Simulation summary

GGA-PBEsol predicts that Mg2BeS3 (Cc, #9) (+1.5% [010]/[001] shear strain) has a lowest optical phonon at the zone centre (negative if imaginary) of 91.80 cm⁻¹, a mean electronic relative permittivity of 4.601 and a long-wavelength refractive index (mean over directions) of 2.145.
r²SCAN gives HfTi3Ga4Sb4 (I4mm) a formation energy of -0.34 eV per atom.
r2SCAN+D3(BJ)+SOC predicts that Sb3AlSe2S2Te2 (Cm, #8) (remark: doubtful) has a mean electron effective mass of 0.36 electron masses.
r²SCAN gives RuCo2NiSi8 (P4/mmm) (+2% biaxial strain in the (001) plane) (remark: doubtful) an energy relative to the unstrained cell of 3.962 meV/atom.
HSE gives Cu2Sb-type MnAlGe (P4/nmm) (+2% uniaxial strain along [001]) a density of states within about 0.2 eV of the Fermi level of 0.262 states/eV per atom, a spin polarisation near the Fermi level of -8.27 % and a largest spin moment on one atom of 3.866 μB. As measured, unstrained MnAlGe (Cu2Sb type, P4/nmm) has an ordered moment of 1.7 μB (for Mn, M(I) site).
GGA-PBEsol predicts that Ga2AlBN4 (P-42m, #111) (+1.5% [100]/[001] shear strain) has an energy relative to the unstrained cell of 1.257 meV/atom and a shear stress of 2.804 GPa.
GGA-PBEsol gives PbTe3 (P4/mmm, #123) (constrained to the SnTe3 lattice) (remark: doubtful) a density of states within about 0.2 eV of the Fermi level of 0.452 states/eV per atom and a mean Fermi velocity of 10.07 10⁵ m/s.
rVV10 gives Bi2S3 (R-3m, #166) a lowest optical phonon at the zone centre (negative if imaginary) of 40.96 cm⁻¹, a mean lattice thermal conductivity at 300 K of 2.532 W/(m K), a lattice thermal conductivity across the c axis at 300 K of 3.212 W/(m K), a lattice thermal conductivity along the c axis at 300 K of 1.172 W/(m K) and a mean lattice thermal conductivity at 300 K with a single isotope of each element of 2.534 W/(m K). As measured, Bi2S3 (Pnma) has a thermal conductivity of 2 W/(m K) and a thermal conductivity of 0.74 W/(m K) (polycrystal, 298 K, approximate, spark plasma sintered, 200-300 nm grains, 96.8% dense).
r2SCAN+D3(BJ) predicts that SO2 (P21, #4) (at p = 1.5 GPa) has a volume of 15.9 Å³ per atom. In the lab, SO2 (Aea2) at ambient pressure shows a volume of 18.45 Å³/atom (143 K, diffraction).
HSE predicts that Sc2ZrIn (P4/mmm, #123) ((001)-plane biaxial strain: +2%, cell clamped out of plane) has a density of states within about 0.2 eV of the Fermi level of 0.741 states/eV per atom, a mean Fermi velocity of 3.863 10⁵ m/s, an energy relative to the unstrained cell of 9.371 meV/atom and a mean in-plane stress, positive in tension of 3.013 GPa.
BEEF-vdW gives Pt3Au6Zn2Hg (Cmm2, #35) a density of states within about 0.4 eV of the Fermi level of 0.320 states/eV per atom and an energy of mixing from PtAu2Zn and PtAu2Hg in the P4mm structure of 19.38 meV/atom.
r2SCAN+D3(BJ)-ATM gives YAlSi (P-6m2, #187) a volume of 19.8 Å³ per atom. Experimentally, YAlSi (Cmcm) has a volume of 19.57 Å³/atom (diffraction).
HSE12s predicts that enargite Cu3AsS4 has a computed band gap of 1.68 eV. Experiment gives Cu3AsS4 (Pmn21) a band gap of 1.24 eV.
evGW0@r2SCAN gives NaInS2 (I-42d, #122) a computed smallest direct gap of 3.817 eV.
DFT-LDA gives rock-salt SnAs (Fm-3m, #225) (at p = 1 GPa) a density of states within about 0.2 eV of the Fermi level of 0.302 states/eV per atom and a mean Fermi velocity of 15.45 10⁵ m/s.
SevenNet-0 (machine-learned potential) predicts that MgCu4P2 (P42/mnm, #136) ((001) biaxial strain, ε = -1.6%) has a lowest optical phonon at the zone centre (negative if imaginary) of 69.99 cm⁻¹.
HSE03 gives ScNi4Ga (Cmmm, #65) (remark: without LO-TO splitting) a highest zone-center phonon frequency of 357 cm⁻¹.
r²SCAN predicts that MoSi2C3 (P3m1, #156) has a resistivity times mean free path, ρλ (along c) of 122.6 10⁻¹⁶ Ω m².
MEAM (force field) predicts that MoPt (Pmma, #51) (-1% uniaxial deformation along [001]) has a volume of 14.7 Å³ per atom.
r²SCAN gives MoCu2Ag (P4/mmm, #123) a density of states within about 0.2 eV of the Fermi level of 0.486 states/eV per atom, a mean Fermi velocity of 5.368 10⁵ m/s, a Drude plasma energy (mean over directions) of 6.025 eV, a Drude plasma energy (in the basal plane) of 6.815 eV, a Drude plasma energy (along c) of 4.004 eV and a resistivity times mean free path, ρλ (mean over directions) of 9.567 10⁻¹⁶ Ω m².
r²SCAN predicts that ZrTi2AgN (P4/mmm, #123) (+1% uniaxial deformation along [110]) has a lattice constant a of 4.167 Å, a lattice constant c of 4.444 Å, a density of 6.648 g/cm³, a mean distance to the nearest neighbour of 2.280 Å, a shortest distance from Ag to its first shell of neighbours of 2.927 Å and a longest distance from Ag to its first shell of neighbours of 3.046 Å.
r2SCAN+rVV10 gives ZrNi2P2 (I4/mmm, #139) a density of states within about 0.2 eV of the Fermi level of 0.327 states/eV per atom.
TASK predicts that Sc2S2Te (Immm) has a hole mass (harmonic mean over directions) of 0.319 m_e.
r²SCAN gives NbReMo2Se8 (Pmm2, #25) ((010)-plane biaxial strain: +3%, cell clamped out of plane) a density of states within about 0.4 eV of the Fermi level of 0.399 states/eV per atom.